Computed values

crystal, symmetry, system, method, remark, result, measured
rhombohedral MgCdZn2S4(11-20) slab, R3m, 9.8-Å-thick slab, PET-OMAD-S (machine-learned potential), -, specific surface energy 0.44 J/m2, -
trigonal In2AsSb(11-20) slab, P3m1, 8.9-Å-thick slab, HSE, -, electron affinity χ 3.75 eV, -
tetragonal CoCuAl2(110) slab, P4/mmm, 10.2-Å-thick slab, r²SCAN, doubtful: it includes the strain energy of another functional's geometry, specific surface energy 1.77 J/m2, -
tetragonal SnGeO4(100) slab, P-421m, 6.9-Å-thick slab, PBE0@PBE, -, E_vac − E_VBM 9.73 eV, -
hexagonal NbP (niobium phosphide), P-6m2, "(11-20) facet, 4.9-Å-thick slab", GGA-PBEsol, -, WF 4.38 eV, -
rhombohedral InGaZnO4 (IGZO), R3m, "(11-20) facet, 8.2-Å-thick slab", GGA-PBEsol, -, calculated band gap 1.41 eV, "bulk InGaZnO4 (R-3m): band gap = 3.27 eV (powder, optical gap)"
SiCO4, Cc, "(010) surface, 7.8 Å film", PBE0@PBE, -, E_vac − E_VBM 10.34 eV, -
beta-indium monoselenide, -, "neutral selenium interstitial (Se_i), -4.5% biaxial strain in the (0001) plane, 32-atom supercell", PBE+D3(BJ), -, calculated largest energy gap near the Fermi level 1.012 eV; calculated electronic gap between occupied and empty levels 1.012 eV, "undoped InSe (P63/mmc): band gap = 1.34 eV (12 K, photoluminescence)"
triclinic TaNbTiVSe8, P-1, -, r²SCAN, -, magnetic moment 0.22 μB per atom, -
cubic SiC2N4, Pn-3m, -, PBE0, -, calculated largest energy gap near the Fermi level 6.324 eV; calculated electronic gap between occupied and empty levels 6.324 eV, -
rhombohedral ScInN2, R-3m, "scandium-site lead (Pb_Sc), 1 out of 7", r²SCAN, doubtful: it includes the strain energy of another functional's geometry, substitution energy 7.06 eV, -
AgAlS2, P3m1, "P substituting for S (6-fold site), 5.56% P", PBE+rVV10L, "doubtful: the moment doesn't fit the electron count, so bands are partly filled on this k-mesh", calculated largest energy gap near the Fermi level 1.343 eV; calculated electronic gap between occupied and empty levels 0.000 eV, "undoped AgAlS2 (chalcopyrite, I-42d): band gap = 3.13 eV"
monoclinic MgCdZnO3, Cm, -, PBEsol+D3(BJ), doubtful, directional harmonic mean hole mass ⟨1/mh*⟩⁻¹ 0.646 m_0, -
orthorhombic TiTaSi4, F222, "neutral titanium vacancy defect (v_Ti), 48 atoms/cell", r²SCAN, -, largest displacement of a host atom 0.149 angstrom, -
Mg (magnesium metal), -, "slab model of the (10-11) surface, ~11 Å thick", GGA-PBEsol, -, DOS near EF (about ±0.2 eV) 0.437 states/eV per atom, -
fluorite-type platinum dialuminide(110) slab, Fm-3m, 6.3-Å-thick slab, r²SCAN, -, specific surface energy 1.54 J/m2, -
tetragonal Li3In(100) slab, I4/mmm, 4.2-Å-thick slab, GGA-PBE, -, DOS near EF (about ±0.2 eV) 0.498 states/eV per atom, -
zinc-blende gallium(III) phosphide(110) slab, -, 11.5-Å-thick slab, r²SCAN, -, calculated smallest direct gap 2.031 eV, bulk GaP (F-43m): smallest direct gap = 2.77 eV (E0 transition)
orthorhombic InGa2AlP4, Amm2, -, PW91, -, directional harmonic mean hole mass ⟨1/mh*⟩⁻¹ 0.243 m_0, -
cubic tantalum monocarbide, -, -, GGA-PBE, -, DOS near EF (about ±0.2 eV) 0.320 states/eV per atom; average electron speed at the Fermi level 9.473 10⁵ m/s, -
3R-MoSSe, R3m, "sheet, 1 layer", DFT-LDA, doubtful, directional harmonic mean hole mass ⟨1/mh*⟩⁻¹ 0.676 m_0, -
rhombohedral BaHgO2(11-20) slab, R-3m, 4.2-Å-thick slab, HSE06@PBE, -, calculated band gap 4.17 eV, -
orthorhombic Au2O3 (digold trioxide), Fdd2, "(010) facet, 12.8-Å-thick slab", GGA-PBE, -, E_vac − E_VBM 6.54 eV, -
orthorhombic As (arsenic), Cmce, "2D slab, 3L", r²SCAN+rVV10, -, E_vac − E_VBM 4.55 eV, -
monoclinic In5BN6, Cm, "neutral nitrogen interstitial (N_i), 36 atoms/cell", r²SCAN0+D4, -, calculated largest energy gap near the Fermi level 1.095 eV; calculated electronic gap between occupied and empty levels 1.095 eV; total spin magnetic moment of the cell 1 Bohr magnetons; max. atomic spin moment ms 0.346 Bohr magnetons, -
monoclinic HfZrSn4S8Se4, Cm, -, PBE+D3(BJ), -, cell volume per atom 23.2 Å^3/atom, -
hexagonal perovskite cesium magnesium trichloride, -, -, GGA-PBE, -, calculated band gap 5.12 eV, band gap = 8.5 eV
monoclinic CoNiGeSi, P21/m, -, GGA-PBEsol, -, cell volume per atom 12.3 Å^3/atom, -
phenacite-type germanium(IV) nitride, -, "nitrogen-site oxygen (O_N) (site 2 of 2), 1 out of 16", PBE+D3(BJ), doubtful: it includes the strain energy of another functional's geometry, substitution energy -0.46 eV, -
trigonal AlIn5P6, P31m, -, GGA-PBE, -, electron band mass 0.08 m_0, -
monoclinic GeSiO4(001) slab, P2/c, 7.0-Å-thick slab, HSE06@PBE, -, E_vac − E_VBM 8.53 eV, -
orthorhombic Fe3Co(010) slab, Cmmm, 4.0-Å-thick slab, GGA-PBE, -, average distance from each atom to its closest neighbor 2.397 angstrom; slab thickness between the outermost nuclei 1.979 angstrom; separation of the closest pair of atoms 2.328 angstrom, -